First-principles data

Formula; Symmetry; Functional; Remark; Result; measured
LuOBr; P4/nmm; HSE06; -; theoretical bandgap 5.58 eV; -
Ba3TiO5; I4/mcm; the RPA on formation and cohesion (on PBEsol's orbitals); from hcp Ti; formation energy from exact exchange plus RPA correlation (EXX+RPA) -3.12 eV per atom; -
Mn3PdRh2Te3; Imm2; r2SCAN; -; volume 19.8 Å3/atom; -
BeCl2; I-43m; r2SCAN; -; volume 73.7 Å3/atom; BeCl2 (Ibam): volume = 22.58 Å³/atom (diffraction)
Li6TeS2; P-62m; HSEsol; -; formation energy from the elements -1.27 eV per atom; -
AuCl; Ibam; r²SCAN+D4; -; formation energy from the elements -0.28 eV per atom; AuCl (I41/amd): formation enthalpy = -34.7 kJ/mol (298.15 K)
YZrSb; I4/mmm; r2SCAN; -; "modulus of rigidity 45 GPa; E 114 GPa"; -
K2MgCrF6; P4/mbm; r²SCAN+U; -; volume 13.6 Å3/atom; -
Pa2W2O11; C2/m; r2SCAN; -; volume 19.6 Å3/atom; -
Ag2HgSF2; Cmcm; r2SCAN; -; theoretical bandgap 1.27 eV; -
CuCl2; C2/c; r²SCAN+rVV10; -; "largest altermagnetic band splitting 0.30 eV; average altermagnetic spin splitting 0.082 eV; energy of the lowest non-altermagnetic order relative to the lowest altermagnetic order 1.4 meV per magnetic atom"; -
TlLuTe2; P63/mmc; r²SCAN+rVV10; -; formation energy from the elements -1.16 eV per atom; -
YFe2H4; I41/a; r2SCAN; -; "ρ_calc 5.47 g/cm3; E_hull (compound itself excluded from the hull) 203 meV/atom; energy of cohesion 3.47 eV per atom; N(E_F) 0.26 per eV per atom"; -
As; P6/mmm; PBE; -; total magnetic moment per atom 0.00 Bohr magnetons per atom; -
half-Heusler LiMgBi; -; PBE; -; total magnetic moment per atom 0.00 Bohr magnetons per atom; -
KAgS; Pnma; HSEsol; -; formation energy from the elements -0.76 eV per atom; -